DFT results

Ta2SnS2Se4 [#156] by LDA => average volume per atom 22 Å³/atom
Sc2TiN3 [P-3m1] by r2SCAN => average volume per atom 11 Å³/atom
POCl3 [#31] by HSE06+D3 (remark: doubtful: two programs disagree under rev-vdW-DF2) => average volume per atom 30 Å³/atom
Ta5Nb3Mn4In4 [#107], under 7.5 GPa by PBEsol => average volume per atom 16 Å³/atom
TaRu [P4/mmm] by r2SCAN => average volume per atom 16 Å³/atom [expt.: volume = 15.96 Å³/atom (diffraction)]
ordered Hf0.5Ti0.5O2 [#119] by SG4 => average volume per atom 13 Å³/atom
Sb2Ga3As5 [#44] by HSE06 => average volume per atom 28 Å³/atom
Cs4HClBr2 [#10] by vdW-DF-C09 => average volume per atom 41 Å³/atom
Ca2HfTiO6 [#87], +1.6% [100] uniaxial strain by PBEsol+U => average volume per atom 12 Å³/atom
Sc6TeO4 [C2/m] by r2SCAN+rVV10 => average volume per atom 14 Å³/atom
manganese(II) telluride [#216] by MACE-MPA-0 (machine-learned potential) (remark: not the ground state) => average volume per atom 33 Å³/atom [expt.: MnTe (P63/mmc): volume = 24.89 Å³/atom (diffraction)]
BaInAlO4 [I4mm] by WC => average volume per atom 13 Å³/atom
Ge4Si5C3 [#6], under 4 GPa by r2SCAN => average volume per atom 15 Å³/atom
Ni8AuInSn2 [#156], under 16 GPa by vdW-DF2 => average volume per atom 14 Å³/atom
cubic double perovskite strontium aluminum tantalate by SevenNet-l3i5 (machine-learned potential) => average volume per atom 12 Å³/atom
Ti2InN [#160], under biaxial strain of -3% in the (11-20) plane by PBEsol => average volume per atom 14 Å³/atom
Pb3CdSSe3 [#44], +1% [100] uniaxial strain by rVV10 => average volume per atom 28 Å³/atom
Ir2Pt3Cu2 [#160] by PET-OMat-S (machine-learned potential) => average volume per atom 14 Å³/atom
Ba3In2As2P2 [Cm], +1.5% biaxial strain in the (001) plane by PBEsol (remark: doubtful: it relaxed to a cell whose proportions differ from the given one's by over 8%) => average volume per atom 30 Å³/atom
GdAgSe2 [#109], under 6 GPa by MACE-MPA-0 (machine-learned potential) => average volume per atom 23 Å³/atom
Sc3Hf2N4 [#166], +1% [0001] uniaxial strain by r2SCAN+D3(BJ)-ATM => average volume per atom 13 Å³/atom
Co3CuSe4S4 [#12] by r2SCAN => average volume per atom 17 Å³/atom
InAl4AsPSb3 [#1], ordering with P1 symmetry, 80% of pairs unlike by HSE06 => average volume per atom 27 Å³/atom
Sr2Ni2CP2 [#12] by PBEsol => average volume per atom 17 Å³/atom